## In<sub>5</sub>AlP<sub>6</sub> in #115, at 3 GPa
PBEsol results
minimum optical phonon frequency ω<sub>min</sub> at the Γ point (imaginary modes negative): 45.19 cm⁻¹

## YAlO3 in R-3c, -1% biaxial strain in the (0001) plane
PET-MAD-S 1.6 (machine-learned potential) results
energy difference ΔE with respect to the unstrained lattice: 3.296 meV per atom
direction-averaged in-plane stress σ<sub>ip</sub> (positive for tension): -5.207 GPa

## 1T-PtSe<sub>2</sub> in #164
PBE+D3(BJ) results
remark: doubtful
Fermi velocity averaged over the Fermi surface: 4.732 10⁵ m/s

## WMoS<sub>4</sub>, 2D form, +1% biaxial strain in its plane
LDA results
electron affinity: 4.32 eV

## ZnS in #181
PBE results
volume: 18.2 Å3/atom
expt.: ZnS (16-layer polytype, P63mc): volume = 19.78 Å³/atom (diffraction)

## WMoSe<sub>2</sub>Te<sub>2</sub> in #187, +1% biaxial strain in the (0001) plane, other dimensions held
rev-vdW-DF2 results
remark: doubtful
m<sub>h</sub>* (harmonic average over directions): 1.052 m0

## Mn<sub>6</sub>AuAlC<sub>2</sub> in #123
PBE results
density of electronic states g(E) within roughly 0.2 eV on either side of the Fermi level: 0.654 states/eV per atom
spin polarisation in the vicinity of the Fermi level: -9.59 %
largest local magnetic moment (spin contribution): 3.026 μ_B

## AuSe in #225
PBE+D3(BJ) results
density of electronic states g(E) within roughly 0.2 eV on either side of the Fermi level: 0.469 states/eV per atom
relative energy E<sub>rel</sub> vs. the C2/m (form 1) polymorph: 84.53 meV per atom

## HfVO<sub>4</sub> in #7, +1% biaxial strain in the (001) plane
PET-OMat-S (machine-learned potential) results
volume: 11.0 Å3/atom

## GeO<sub>2</sub> in #56
r2SCAN0 results
calculated direct band gap: 6.463 eV
expt.: GeO2 (rutile, P42/mnm): band gap = 4.68 eV (10 K, optical absorption)

## HfTaNbN3 in Cm, +3.38% shear strain between [001] and [010]
MACE-MPA-0 (machine-learned potential) results
energy difference ΔE with respect to the unstrained lattice: 6.607 meV per atom
shear stress component: 5.653 GPa

## monoclinic Mg4TeSeS2 in Cm, monoclinic
revPBE results
θ<sub>D</sub> from elastic constants: 260.8 K

## Pb<sub>2</sub>TiSnO<sub>6</sub> in #25, +1.5% biaxial strain in the (010) plane
MACE-MPA-0 (machine-learned potential) results
volume: 14.0 Å3/atom

## LaAlO3 in Imma, at 8 GPa
PBEsol results
remark: doubtful
m<sub>h</sub>* (harmonic average over directions): 1.545 m0

## AgNa<sub>4</sub>Cl<sub>5</sub> in #71
PBE0@PBE results
calculated VBM–CBM gap: 5.03 eV

## Sc<sub>2</sub>Ru<sub>3</sub>Fe<sub>3</sub>C<sub>2</sub> in #115
revPBE results
volume: 12.7 Å3/atom